First-principles data

Q: What does r2SCAN meta-GGA give for hcp Y (space group P6_3/mmc) (no spin)?
A: The energy of formation is 0.04 eV/atom.

Task: estimate the the study of a defect (r²SCAN, against HSE06's band edges) result for manganese incorporated on the titanium sublattice in calcium titanium oxide (Ca2TiO4) (space group Pbca).
Answer: defect's formation energy in mid-gap, under the growth that favours it -0.29 eV

Q: What does r²SCAN+rVV10 give for LaYO2(CN2) (space group P21/m)?
A: The net moment is 0.00 μB/atom.

Task: estimate the HSE06 hybrid DFT result for La2LuGa4AlO12 (space group Ibca).
Answer: computed band gap 5.13 eV

Task: estimate the r²SCANh result for Ge2La6RuS14 (space group P3).
Answer: energy of formation -1.90 eV/atom

Task: estimate the HSE06 hybrid DFT result for copper zinc tin oxide (Cu2ZnSnO4) (space group P2/c).
Answer: net moment 0.00 μB/atom

Task: estimate the r²SCAN+rVV10 result for Zr4In2C3 (space group P-3m1).
Answer: volume 16.7 Å³/atom

Task: estimate the r2SCAN meta-GGA result for Sc5Ti2B8C2H2 (space group R3m).
Answer: volume 9.9 Å³/atom

Q: What does r2SCAN meta-GGA give for calcium aluminum nitride (Ca3Al22N24) (space group P-3m1)?
A: The shear modulus is 117 GPa and the Young's modulus is 286 GPa.

Q: What does r²SCAN+U, at the excited state's structure give for cesium sodium yttrium bromide (Cs2NaYBr6) (space group I4/m)?
A: The depth of Ce³⁺'s 5d level below the conduction band is 1.05 eV.

Q: What does r2SCAN meta-GGA give for zirconium telluride (Zr7Te12) (space group P3m1)?
A: The net moment is 0.00 μB/atom.

Task: estimate the r²SCAN+rVV10 result for Zn2SeS (space group P-4m2).
Answer: elongation of the equilibrium shape 1, flatness of the equilibrium shape 1.01, share of the equilibrium shape on its main form of face 67 %, mean surface energy of the equilibrium shape 0.61 J/m², formation energy of a 5 nm particle -0.786 eV per atom and sphericity of the equilibrium shape 0.91

Q: What does r2SCAN meta-GGA give for 312 MAX phase C2SnTi3?
A: The density is 5.97 g/cm³, the energy above competing phases is -16 meV/atom, the cohesive energy is 6.32 eV/atom and the states at Fermi level is 0.33 per eV per atom.
Measurements on C2SnTi3 (P63/mmc) find a density of 5.95 g/cm³ (theoretical density from lattice parameters).

Task: estimate the DFT (PBEsol) result for L12 Co3Ti (space group Pm-3m).
Answer: volume 11.0 Å³/atom
When it is measured, the volume is 11.80 Å³/atom (diffraction).

Task: estimate the HSE06 hybrid DFT result for thulium copper oxide (TmCuO2) (space group P6_3/mmc) (remark: 4f levels left out).
Answer: computed least direct gap 4.10 eV and computed band gap with spin-orbit coupling 3.97 eV

Q: What does r2SCAN meta-GGA give for niobium vanadium silicide (NbV2Si) (space group P4_2/mmc)?
A: The energy of formation is -0.40 eV/atom.

Task: estimate the r2SCAN meta-GGA result for GeLa2NiO6 (space group R-3).
Answer: volume 11.7 Å³/atom

Task: estimate the r2SCAN meta-GGA result for the (10-13) facet of chromium nitride (CrN2) (space group P6_3/mmc) (no spin).
Answer: surface energy 2.68 J/m2

Task: estimate the r2SCAN meta-GGA result for MgPdAu6 (space group I4/mmm).
Answer: computed band gap 0.00 eV

Q: What does r²SCAN+rVV10 give for cesium zirconium nitride (Cs4Zr9N12) (space group P-3m1) (remark: the magnetic order is undecided)?
A: The largest atomic moment is 0.03 μB, the magnetisation is 0.01 T and the size of the spin polarisation at Fermi level is 2 %.

Q: What does r²SCAN+rVV10 give for Bi2SSe2 (space group Pnma)?
A: The energy of formation is -0.43 eV/atom.

Q: What does r2SCAN meta-GGA give for the (10-17) facet of chromium zirconium nitride (Cr4ZrN5) (space group R-3m)?
A: The work function is 3.39 eV.

Task: estimate the the study of doping limits (r²SCAN+rVV10, against HSE06's band edges) result for gallium zirconium selenide (Ga2ZrSe4) (space group P3m1).
Answer: n-type doping limit below the conduction-band bottom -1.52 eV

Task: estimate the r²SCANh result for Mg11RuW12O48 (space group P2).
Answer: computed band gap with spin-orbit coupling 1.77 eV, density 7.10 g/cm³ and energy above competing phases 9 meV/atom